According to r2SCAN, Mg2 O4 Ti1(010) (Pnma) has a surface energy of 1.11 J m⁻². According to r2SCAN, Be2 Nb1 Ni2 (I4/mmm) has a mass per unit volume of 6.99 g/cc, a signed distance to the hull of all other phases (positive above) of 157 meV per atom, a cohesive energy of 4.90 eV/atom and a density of states at the Fermi energy of 0.75 per eV per atom. According to HSEsol, Ag1 Bi1 Cl6 Cs2 (P4/mmm) has a calculated smallest direct gap of 0.38 eV, a mass per unit volume of 4.13 g/cc and a signed distance to the hull of all other phases (positive above) of 60 meV per atom. According to HSE06, elpasolite Rb₂NaBiF₆ has a calculated smallest direct gap of 6.52 eV. At the r2SCAN level, BaSi2O5 (Pnma) shows a V/N of 15.1 Å^3/atom. Experiment gives it a volume of 15.05 Å³/atom (diffraction). At the r2SCAN level, C2 Ca1 Mn1 O6 (R3̄) shows a V/N of 11.2 Å^3/atom. At the r2SCAN level, Ac1 Ge3 Pd1 (I4mm) shows a ΔHf of -0.70 eV/atom. At the derived from G0W0@HSE06 level, H2 K1 N1 (P2₁/m) (start: HSE06) shows a G₀W₀ quasiparticle gap opening relative to HSE06 of 1.87 eV. According to r2SCAN+rVV10, Au2 Cl6 Re1 (I4/m) has a V/N of 25.7 Å^3/atom. According to PBEsol, CuNi2(CN)3 (Cmc21) has a mass per unit volume of 4.47 g/cc and a density of states at the Fermi energy of 0.24 per eV per atom. According to r2SCAN, Co1 N1 Sr1 (Cmcm) has a ΔHf of -0.56 eV/atom. According to r2SCAN+rVV10, La1 Sb1 Yb1 (I4/mmm) has a V/N of 30.9 Å^3/atom.